First-principles data

PBE0 gives HfZrGe$_{2}$O$_{8}$ (space group Cmm2) a theoretical band gap of 4.75 eV.
HSE06@PBE predicts that vacancy-ordered double perovskite cesium platinum iodide (+1.2% biaxial strain in the (001) plane) has a theoretical smallest direct gap of 1.308 eV. Experiment gives unstrained Cs2PtI6 (Fm-3m) a band gap of 1.3 eV (powder, experimental gap).
r2SCAN+rVV10 gives WNbSe$_{3}$Te (space group P3m1) (+1% biaxial strain in the (0001) plane) a density of states within about 0.2 eV of the Fermi level of 0.500 states/eV per atom.
RPBE predicts that W5Ni (space group Cmmm) (at 7.5 GPa) has a volume of 15.3 Å³ per atom.